Simulation summary

Within DFT (r2SCAN), cubic perovskite BaMoO3 in Pm-3m, no. 221 is found to have a volume of 13.2 Å³/atom.
RbVMnO6 in Imma was studied in vdW-DF-C09, where its density of states within about 0.4 eV of the Fermi level equals 0.417 states/eV per atom, its spin polarisation near the Fermi level equals 78.41 % and its largest spin moment on one atom equals 0.932 μB.
CrCdSTe in P3m1, no. 156 was studied in revPBE, where its net magnetic moment equals 0.88 μB/atom.
Within rSCAN, YScO3 in P3m1, no. 156 is found to have a hole mass (harmonic mean over directions) of 0.956 m_e.
Within DFT-PBEsol, Mg3Hf2O7 in Cmc21 (+1.5% biaxial strain in the (001) plane) is found to have a calculated band gap of 4.21 eV.
Zr2TiNiSi4 in Pm, no. 6 was studied in DFT-PBEsol, where its density of states within about 0.2 eV of the Fermi level equals 0.538 states/eV per atom.
Within DFT-PBEsol, WMoO6 in P4/nmm (-1.5% biaxial strain in the (001) plane) (remark: doubtful: the gap is so narrow that the bands may be crossed or inverted) is found to have a calculated band gap of 0.14 eV.
MoCrSe6 in Fm-3m, no. 225 was studied in DFT-PBE, where its density of states within about 0.2 eV of the Fermi level equals 1.007 states/eV per atom, its spin polarisation near the Fermi level equals 24.76 % and its largest spin moment on one atom equals 2.009 μB.
A sheet of Ga3TeS2 (+1.5% uniaxial strain in its plane, at right angles to a shortest lattice vector) was studied in HSE06@PBE, where its ionization energy equals 6.05 eV.
Within SevenNet-l3i5 (machine-learned potential), RbAlSiO4 in P6_3, no. 173 is found to have a shear modulus (Hill average) of 39.38 GPa, a Young's modulus (Hill average) of 97.43 GPa, an elastic constant C11 of 101.1 GPa, an elastic constant C12 of 28.11 GPa, an elastic constant C13 of 33.00 GPa and an elastic constant C33 of 187.6 GPa.
WIrO4 in Pmmm, no. 47 was studied in MACE-MPA-0 (machine-learned potential) (remark: doubtful: it relaxed to a cell whose proportions differ from the given one's by over 8%), where its shear modulus (Hill average) equals 48.61 GPa and its Young's modulus (Hill average) equals 135.4 GPa.
Within optB88-vdW, SnZrS2Se2 in P3m1, no. 156 is found to have a volume of 25.2 Å³/atom.
Within revPBE, BaIn4Si3 in P4/mmm, no. 123 (+2.4% uniaxial strain along [100]) is found to have a volume of 27.3 Å³/atom.
Within DFT-PBEsol, HgGeSb2 in R3m, no. 160 (+1.6% uniaxial strain along [0001], other dimensions held) is found to have a density of states within about 0.2 eV of the Fermi level of 0.335 states/eV per atom, an energy relative to the unstrained cell of 1.731 meV/atom and a uniaxial stress, positive in tension of 1.101 GPa.
Within RPBE, MnFePd6 in P4/mmm, no. 123 is found to have a density of states within about 0.2 eV of the Fermi level of 0.687 states/eV per atom, a spin polarisation near the Fermi level of -21.34 % and a largest spin moment on one atom of 4.023 μB.
Within PET-OMAD-S+D3(BJ) (machine-learned potential), BaCl2 in Pnma, no. 62 (-2.4% biaxial strain in the (001) plane) is found to have an energy relative to the unstrained cell of 5.712 meV/atom and a mean in-plane stress, positive in tension of -1.448 GPa.
Within DFT-PBE, zinc-blende CdTe in F-43m is found to have a Poisson's ratio (Hill average) of 0.332, a longitudinal speed of sound in a polycrystal of 3.109 km/s, a transverse speed of sound in a polycrystal of 1.559 km/s and an elastic Debye temperature of 157.3 K. Experimentally, it has a Poisson's ratio of 0.41 (zincblende), a longitudinal speed of sound of 3.08 km/s, a transverse speed of sound of 1.7 km/s (zincblende, 300 K) and a Debye temperature of 160 K (zincblende, calorimetric, low-temperature limit).
WCu in P4/nmm, no. 129 (+0.8% biaxial strain in the (100) plane) was studied in PW91, where its density of states within about 0.2 eV of the Fermi level equals 0.540 states/eV per atom and its mean Fermi velocity equals 3.947 10⁵ m/s.
CdMg2ZnS3Se in Cm (+2.4% biaxial strain in the (001) plane, other dimensions held) was studied in DFT (r2SCAN), where its hole mass (harmonic mean over directions) equals 0.550 m_e, its energy relative to the unstrained cell equals 9.989 meV/atom and its mean in-plane stress, positive in tension equals 2.877 GPa.
Na3SI in R3, no. 146 (on the lattice of Ag3SI) was studied in HSE06@PBE, where its calculated band gap equals 4.02 eV.
Ruddlesden-Popper Ba2PbO4 in I4/mmm, no. 139 was studied in CHGNet 0.3.0 (machine-learned potential), where its volume equals 18.5 Å³/atom. When it is measured, the volume is 17.53 Å³/atom (diffraction).
Within WC, Cu5FBr4 in I4/mmm, no. 139 (at 3 GPa) is found to have a volume of 17.5 Å³/atom.
Within DFT-PBEsol, hexagonal NbB2 is found to have a lattice constant a of 3.094 Å, a lattice constant c of 3.292 Å, a density of 6.967 g/cm³, a mean distance to the nearest neighbour of 2.001 Å, a shortest distance from Nb to its first shell of neighbours of 2.429 Å and a longest distance from Nb to its first shell of neighbours of 2.429 Å. Measurements on NbB2 (P6/mmm) find a = 3.102, c = 3.285 Å (hexagonal) and a density of 6.97 g/cm³ (hexagonal).
rock-salt LaAs in Fm-3m, no. 225 (-2.4% biaxial strain in the (001) plane) was studied in DFT-PBE, where its lowest optical phonon at the zone centre (negative if imaginary) equals 99.77 cm⁻¹.
Zr2TiSSe5 in Cm, no. 8 (-1% uniaxial strain along [010]) was studied in DFT (LDA), where its density of states within about 0.2 eV of the Fermi level equals 0.136 states/eV per atom.
Hf3GeO8 in Cmmm, no. 65 (at 6 GPa) was studied in DFT (r2SCAN), where its mean electron effective mass equals 0.75 m_e.
Within TPSS, Ni3In3Sb2 in Pmm2 is found to have a density of states within about 0.2 eV of the Fermi level of 0.617 states/eV per atom.
Within r2SCAN+D3(BJ), AlGa3O6 in Cm is found to have a hole mass (harmonic mean over directions) of 3.394 m_e.
Within PBE+D3(BJ), Ga4TeSeS2 in P3m1, no. 156 (-1.6% biaxial strain in the (0001) plane) is found to have a lattice constant a of 3.714 Å, a lattice constant c of 15.97 Å, a density of 4.782 g/cm³, a mean distance to the nearest neighbour of 2.437 Å, a shortest distance from Se to its first shell of neighbours of 2.467 Å and a longest distance from Se to its first shell of neighbours of 2.467 Å.
Within DFT-PBE, CuSeS in Pca2_1, no. 29 (+2% biaxial strain in the (001) plane) is found to have a lattice constant a of 6.126 Å, a lattice constant b of 6.138 Å, a lattice constant c of 5.889 Å, a density of 5.237 g/cm³, a mean distance to the nearest neighbour of 2.284 Å and a shortest distance from Se to its first shell of neighbours of 2.215 Å.
Within WC, rhombohedral perovskite KNbO3 (remark: doubtful) is found to have a hole mass (harmonic mean over directions) of 1.442 m_e.
Within DFT (LDA), GaAlN2 in Pmn2_1, no. 31 (+1.6% biaxial strain in the (001) plane, other dimensions held) is found to have a hole mass (harmonic mean over directions) of 0.551 m_e.